Calculated properties

crystal  symmetry  system  method  remark  result  measured
ScMoN2  P6_3/mmc, No. 194  -  r²SCAN  -  bulk modulus K 281 GPa  -
ordered Ge0.5Si0.5O2  P3_121, No. 152  -  r²SCAN  with most of the surface rearranged  weighted surface energy of the Wulff shape 1.017 J m⁻²; flatness of the crystal's equilibrium form 1.1; equilibrium crystal shape (ECS) elongation 1; energy of formation of a 5 nm nanocrystal -2.255 eV per atom  -
TmAlSi  Cmcm, No. 63  (111) face  r²SCAN  -  surface formation energy 1.40 J m⁻²  -
Ca2Fe2Ni15  R-3m, No. 166  (11-20) face  r²SCAN  -  surface formation energy 1.97 J m⁻²  -
Ag3Hg2In3Te8  P-4  neutral Hg vacancy, Hg-rich  r2SCAN+rVV10  -  formation enthalpy 0.96 eV  -
two-layer pseudowollastonite (calcium metasilicate)  C2/c, No. 15  -  HSE  -  net spin moment 0.00 μ_B/atom  -
chalcopyrite Ga0.5Al0.5As  -  -  r²SCAN  -  net spin moment 0.00 μ_B/atom  -
ordered Hf0.5Zr0.5O2  P-4m2, No. 115  Si interstitial (Si_i)  r2SCAN, against HSE06's band edges  -  E_C − E_D 1.13 eV; deepest defect energy level (above the VBM or below the CBM, whichever is closer) 1.35 eV  -
Cu16Zn7MnSn8S32  I-4  -  r²SCAN  -  shear modulus G 31 GPa; Young's modulus E 83 GPa  -
Mg2Ag30F  P4/mmm, No. 123  without spin polarization  r²SCAN  -  calculated density 9.62 g cm⁻³; cohesive energy (E_coh) 2.85 eV per atom; electronic DOS g(E_F) 0.226 per eV per atom  -
Nd2W3O12  C2/c  -  HSE  -  volume per atom 14.7 Å^3/atom  volume = 14.36 Å³/atom (293 K, diffraction)
Mg5CdS6  P31m, No. 157  (11-21) face  r²SCAN  -  surface formation energy 0.81 J m⁻²  -
iron orthosilicate  Pnma, No. 62  (100) face  HSE06, as a correction to r2SCAN+rVV10  -  ionization energy I from DFT-HSE06 5.11 eV; E_vac − E_CBM (HSE06, most stable face) 2.10 eV  -
Mg7HgZn8Si16As32  I-4, No. 82  -  r2SCANh  -  volume per atom 22.4 Å^3/atom  -
Zr2MoO6  P-1, No. 2  -  r2SCAN+U (on a learned potential's structures, which DFT didn't relax again where its forces were small, with any size correction from that potential's own relaxations)  here with no correction for the supercell's size  migration barrier E_m for 3D O diffusion by the vacancy mechanism 1.37 eV  -
CsTlO2  R-3m, No. 166  (10-14) face, atoms: as cut, against: GaAs  band alignment in G0W0 (on r2SCAN's bands)  -  ionization energy (G0W0) 5.54 eV; depth of the G0W0 quasiparticle conduction band edge below the vacuum level 3.35 eV; E_CBM − E_CBM(GaAs) at the G₀W₀ level 0.81 eV; G₀W₀ VBO for holes coming from GaAs -0.20 eV; lower of the electron and hole barriers from GaAs (G0W0) -0.20 eV  -
ZnAl2  P-3m1  -  r2SCAN+D4  -  bulk modulus K 94 GPa  -
RuBe2Zn  P4/mmm, No. 123  -  r²SCAN  -  shear modulus G 108 GPa; Young's modulus E 271 GPa  -
Tl2Zn3F8  C2/m, No. 12  (100) face  r2SCAN+rVV10  -  ionisation energy 6.24 eV  -
VZnGa2  P4/mmm  no spin  r2SCAN+rVV10  -  volume per atom 13.9 Å^3/atom  -
InSbTe3  P21/m  -  r2SCAN+rVV10  -  volume per atom 32.3 Å^3/atom  -
NiPdSi2  P21/m  -  r²SCAN  -  shear modulus G 74 GPa; Young's modulus E 193 GPa  -
CaZrP2  R-3m, No. 166  -  HSE  -  volume per atom 21.1 Å^3/atom  -
ZnIn2SnP4  I-42m  pair: Sn Zn  a learned potential, in random cells that it relaxed and DFT didn't  -  ordering energy from a machine-learning potential, with cells relaxed by the potential rather than by DFT 45 meV per atom  -